We ran DFT (r2SCAN) on CrO [P42/mmc] (remark: doubtful) and found that its harmonic mean of the directional hole effective masses is 3.980 m_0.
When Tl2SrZn2S4 [C2/m] is calculated with PET-MAD-S 1.6 (machine-learned potential) (remark: without LO-TO splitting), the top zone-centre optical mode is 295 cm-1.
As measured, WO3 (P21/c) has a volume of 13.24 Å³/atom (diffraction). We ran SOGGA11 on WO3 [P-421m] and found that its average volume per atom is 14.4 A^3/atom.
When SnIn$_7$Ir$_4$Rh$_2$ [Pm, No. 6] is calculated with PET-OMat-S (machine-learned potential), the lowest q = 0 optical phonon frequency ν$_{opt}$ (minus sign if imaginary) is 44.85 cm-1.
When C8H10Sb2 [P21/c] is calculated with r2SCAN+rVV10 (remark: doubtful: the gap is so narrow that the bands may be crossed or inverted), the calculated direct gap E$_g$,dir is 0.156 eV.
We ran SevenNet-0 (machine-learned potential) on Ni$_5$PtPd$_4$ [C2/m, No. 12] and found that its Hill shear modulus is 46.15 GPa, its Hill Young's modulus E$_H$ is 128.4 GPa, its ν$_H$ is 0.392, its longitudinal wave velocity of the polycrystalline aggregate is 4.764 km s⁻¹, its polycrystalline shear wave velocity is 2.011 km s⁻¹ and its elastic Debye temperature θ$_D$ is 285.7 K.
When AlGa$_4$P$_5$ [I-4m2, No. 119] (3 GPa) is calculated with DFT (r2SCAN), the lattice parameter a is 3.819 Å, the c-axis lattice parameter is 26.96 Å, the density is 3.893 g cm⁻³, the average nearest-neighbor distance ⟨d$_{NN}$⟩ is 2.337 Å, the shortest P–X distance (X in the first shell) is 2.335 Å and the longest P bond length in the first coordination shell is 2.340 Å.
When AlFeSrSe$_4$ [P4/nbm, No. 125] is calculated with DFT-PBEsol, the net magnetization is 0.69 μ_B/atom.